When GeSe (Pnma) is measured, the electron affinity is 4.27 eV (ionisation energy less the band gap). With rev-vdW-DF2, we obtain for an atomically thin sheet of alpha-GeSe (Pnma) (3L) a conduction band minimum below the vacuum level of 3.84 eV.
Calculations on an InScYN<sub>3</sub>(11-20) slab (P3m1) (film thickness 5.0 Å) with r²SCAN yield a conduction band minimum below the vacuum level of 2.92 eV.
Calculations on a tetragonal HfSrO<sub>3</sub>(100) slab (film thickness 5.7 Å) with HSE06@PBE yield a conduction band minimum below the vacuum level of 1.42 eV.
Calculations on an atomically thin sheet of GaInSe<sub>2</sub> (Cm) (3L) with PBE+D3(BJ) yield a conduction band minimum below the vacuum level of 4.43 eV.
With GGA-PBEsol, we obtain for a Li<sub>2</sub>ClF(110) slab (P4/mmm) (film thickness 11.9 Å) (remark: doubtful: the cells may differ in a second way, such as a distortion that only some of them made, so their differences needn't come from the stated change) a conduction band minimum below the vacuum level of 1.23 eV.
With r²SCAN, we obtain for the (11-20) surface of Al2NP (R3m) (8.6 Å film) a conduction band minimum below the vacuum level of 4.15 eV.
Calculations on Cr substituting for W in a sheet of WSSe (8.33% Cr) with GGA-PBEsol (remark: doubtful) yield a conduction band minimum below the vacuum level of 3.76 eV.
Calculations on a sheet of ScGe2SbSe5 (P3m1) (1 layer) with r²SCAN (remark: doubtful) yield a conduction band minimum below the vacuum level of 5.52 eV.
With GGA-PBEsol, we obtain for a GaIn<sub>2</sub>P<sub>2</sub>As(010) slab (Imm2) (film thickness 12.3 Å) a conduction band minimum below the vacuum level of 4.09 eV.
Calculations on the (010) surface of GaAl2As3 (Imm2) (6.1 Å film) with SCAN yield a conduction band minimum below the vacuum level of 4.83 eV.
When ZnSe (cubic, F-43m) is measured, the electron affinity is 4.09 eV. With PBE+D3(BJ), we obtain for a 2H-ZnSe(10-10) slab (film thickness 3.4 Å) a conduction band minimum below the vacuum level of 3.03 eV.
In experiments on SiO2 (phase not stated), the electron affinity is 0.9 eV. Calculations on a SiO<sub>2</sub>(100) slab (P2<sub>1</sub>) (film thickness 8.7 Å) with HSE06@PBE yield a conduction band minimum below the vacuum level of 2.59 eV.
With r²SCAN, we obtain for a PdSeS(010) slab (Pca2<sub>1</sub>) (film thickness 17.6 Å) a conduction band minimum below the vacuum level of 4.39 eV.
Calculations on the (001) surface of alpha-cristobalite GeO2 (P41212) (9.0 Å film) with LAK yield a conduction band minimum below the vacuum level of 5.90 eV.
Calculations on the (010) surface of TlVO3 (Pbcm) (21.9 Å film) with GGA-PBEsol yield a conduction band minimum below the vacuum level of 4.28 eV.
With PBE0@PBE, we obtain for In2GaAlAs3P (010) (Cm) (slab thickness = 6.2 Å) a conduction band minimum below the vacuum level of 4.22 eV.
Experiment gives SnSe2 (P-3m1) an electron affinity of 5.18 eV (n-type). With DFT-LDA, we obtain for a sheet of 1T-SnSe2 (P-3m1) (1 layer) a conduction band minimum below the vacuum level of 5.52 eV.
With PBEsol+D3(BJ), we obtain for a ZnSiN<sub>2</sub>(11-20) slab (P3m1) (film thickness 4.6 Å) a conduction band minimum below the vacuum level of 4.47 eV.
Calculations on the (010) surface of Al3PAsSb (Imm2) (6.2 Å film) with HSE yield a conduction band minimum below the vacuum level of 4.91 eV.
With r²SCAN, we obtain for a Si-III(110) slab (H-capped slab of thickness 9.3 Å) a conduction band minimum below the vacuum level of 3.90 eV.
Measurements on SnS2 (P-3m1) find an electron affinity of 4.16 eV (single crystal, 300 K, slight surface contamination, possible band bending, XPS and IPES). Calculations on an atomically thin sheet of 2H-SnS<sub>2</sub> (4L) with PBE+D3(BJ) yield a conduction band minimum below the vacuum level of 5.20 eV.
With RPBE, we obtain for the (100) surface of MgGeO3 (C2/m) (18.5 Å film) a conduction band minimum below the vacuum level of 5.21 eV.
With HSE06@PBE, we obtain for a Zn<sub>2</sub>SSe(11-20) slab (R3m) (film thickness 5.8 Å) a conduction band minimum below the vacuum level of 3.39 eV.
Calculations on an atomically thin sheet of 3R-WS<sub>2</sub> (R3m) (1 monolayer) with rev-vdW-DF2 yield a conduction band minimum below the vacuum level of 4.01 eV.